First-principles data

Crystal & Space group & Case & Functional & Calculated bandgap energy [eV] & measured \\
\hline
YRu2P2 & I4/mmm & - & TM & 0.0 & - \\
LiSe$_2$ & P2$_1$/c & - & r2SCANh & 1.0 & - \\
Zr2Pt2GeSn & R3m & - & HSE06 & 1.4 & - \\
SiSSe & Cmmm & - & M05 & 4.0 & - \\
niobium germanium carbide MAX phase & P6$_3$/mmc & on the lattice of Nb2AuC & PBEsol & 0.0 & unstrained Nb2GeC (P63/mmc): band gap 0 eV (a metal, no gap) \\
ordered In$_{0.5}$Ga$_{0.5}$Te & P3m1 & - & HSEsol & 0.8 & - \\
In$_2$Al$_3$As$_2$Sb$_3$ & R3m & - & HSEsol & 0.3 & - \\
VW & Cmmm & on the lattice of TaW & r2SCAN & 0.0 & - \\
antiperovskite Sr3NSb & Pm-3m & -2% biaxial strain in the (001) plane & AM05 & 0.0 & unstrained Sr3NSb (Pm-3m): band gap 1.15 eV (powder, diffuse reflectance) \\
Fe3Si & Fm-3m & - & HISS & 0.0 & band gap 0 eV (metallic, no gap) \\
BaScO$_2$F & P4/mmm & - & LAK & 3.8 & - \\
AlGa7N8 & P3m1 & - & r2SCAN & 2.6 & - \\
HfSn$_3$O$_8$ & I$\bar{4}$2m & - & GW (G0W0@r2SCAN) & 3.5 & - \\
Co$_2$HfSi$_2$ & I4/mmm & - & LDA (VWN) & 0.0 & - \\
Ta$_2$Mo$_3$ & Fmmm & - & rev-vdW-DF2 & 0.0 & - \\
Ba$_3$Sc$_4$O$_9$ & R$\bar{3}$ & - & PBEsol & 3.6 & - \\